Simulation summary

crystal	space group	case	theory	remark	result	measured
Cs2PdH2	I4/mmm	-	evGW0	-	calculated VBM–CBM gap 2.63 eV	-
NbSb	Cmcm	-	r2SCAN	-	theoretical density 7.71 g cm⁻³; energy above the lowest-energy combination of other phases 262 meV atom⁻¹; cohesive energy Ec 4.58 eV per atom; DOS(EF) 0.45 per eV per atom	-
EuHF3	P21/m	-	r2SCAN	-	ΔHf -3.15 eV per atom	-
AcMn2Al2	I4/mmm	-	r2SCAN	-	magnetization M 0.00 μ_B/atom	-
ThCN	C2/m	-	r2SCAN	-	theoretical density 8.42 g cm⁻³; energy above the lowest-energy combination of other phases 30 meV atom⁻¹; cohesive energy Ec 7.26 eV per atom	-
NbVP2S6	C2	-	r²SCAN+rVV10	-	cell volume per atom 19.6 Å³ per atom	-
AlSbTe	R3	-	r2SCAN	-	electronic dielectric permittivity εel (r2SCAN meta-GGA) 6.58	-
Ba3Tm4O9	R3	-	r2SCAN	-	cell volume per atom 16.3 Å³ per atom	volume 16.51 Å³/atom (diffraction)
RhCd2H	P4/mmm	-	r2SCAN	-	cell volume per atom 17.2 Å³ per atom	-
Rb3Au2Br	I4/mmm	-	r²SCAN+rVV10	-	cell volume per atom 40.1 Å³ per atom	-
LiMnCrO4	Imma	element: Li	r²SCAN+U	-	energy above the convex hull with all lithium removed 170 meV atom⁻¹	-
Ba2SeF2	P-3m1	-	r²SCANh	-	ΔHf -3.48 eV per atom	-
LiMnRe3O12	Pm	-	PBE+U	-	site magnetic moment (max.) 4.23 Bohr magnetons; saturation magnetic polarisation Js 0.00 T; lowest energy among non-FM spin configurations, referenced to FM -1 meV per magnetic atom	-
TlNbS3	P63mc	-	r2SCAN	-	theoretical density 5.14 g cm⁻³; energy above the lowest-energy combination of other phases 83 meV atom⁻¹; cohesive energy Ec 4.31 eV per atom	-
BaTeO3	R3m	-	r²SCAN+rVV10	-	magnetization M 0.00 μ_B/atom	-
Cr8O21	P-1	-	r²SCAN+U	-	site magnetic moment (max.) 2.27 Bohr magnetons; saturation magnetic polarisation Js 0.00 T; lowest energy among non-FM spin configurations, referenced to FM -15 meV per magnetic atom	-
Li7Au2As3	P3m1	no spin	r2SCAN	-	shear modulus 25 GPa; Young modulus 65 GPa	-
Bi2ThO4F2	I4/mmm	-	r2SCAN	-	theoretical density 9.38 g cm⁻³; energy above the lowest-energy combination of other phases 53 meV atom⁻¹; cohesive energy Ec 5.27 eV per atom	-
Sc3Ga2Si	Cmcm	-	r2SCAN	-	theoretical density 4.33 g cm⁻³; energy above the lowest-energy combination of other phases 0 meV atom⁻¹; cohesive energy Ec 4.49 eV per atom; DOS(EF) 0.71 per eV per atom	-
Na3Si5B3O16	P21	-	r2SCAN	-	cell volume per atom 11.3 Å³ per atom	-
KAu2Bi	Pmmn	-	r2SCAN	-	cell volume per atom 29.8 Å³ per atom	-
V2MoCl7	C2/m	-	r²SCAN+U+rVV10	-	site magnetic moment (max.) 2.42 Bohr magnetons; saturation magnetic polarisation Js 0.00 T	-
ZrICl2	Amm2	-	HSE06	-	calculated direct band gap 1.09 eV	-
Tm8Rh3Ir5	Pm-3m	element: H	r2SCAN	4f levels left out	avg. E_bind of interstitial H 0.26 eV per atom; volumetric swelling on hydrogen uptake 2.4 %; incorporated H content x (atoms/f.u.) 2; E_hull of the H-filled phase (that phase excluded from the hull) 32 meV atom⁻¹; volume expansion per absorbed hydrogen atom 3.7 Å3	-
AgMnF6	P4/m	-	r²SCAN+U	-	ΔHf -2.02 eV per atom	-
silver niobium oxide	R3c	-	r2SCAN	-	theoretical density 6.73 g cm⁻³; energy above the lowest-energy combination of other phases 15 meV atom⁻¹; cohesive energy Ec 5.64 eV per atom	AgNbO3 (perovskite type): density 6.782 g/cm³ (X-ray cell volume)
PH3S	P-1	-	r²SCAN+D4	-	theoretical density 1.49 g cm⁻³	-
Lu2ZrO4(SeO4)	I-42m	-	r2SCAN	-	magnetization M 0.00 μ_B/atom	-
LiFeF4	P21/c	-	r²SCAN+U	-	theoretical density 3.53 g cm⁻³; energy above the lowest-energy combination of other phases 5 meV atom⁻¹	-
La2AlGe2	Amm2	-	r2SCAN	the magnetic order is undecided	site magnetic moment (max.) 0.19 Bohr magnetons; saturation magnetic polarisation Js 0.05 T; spin polarization ratio at the Fermi energy (absolute value) 5 %; lowest energy among non-FM spin configurations, referenced to FM 2 meV per magnetic atom	-
Cd2UO5	C2/c	-	r2SCAN	-	shear modulus 26 GPa; Young modulus 71 GPa	-
uranyl dibromide	Pnma	-	r²SCAN+U	-	magnetization M 0.00 μ_B/atom	-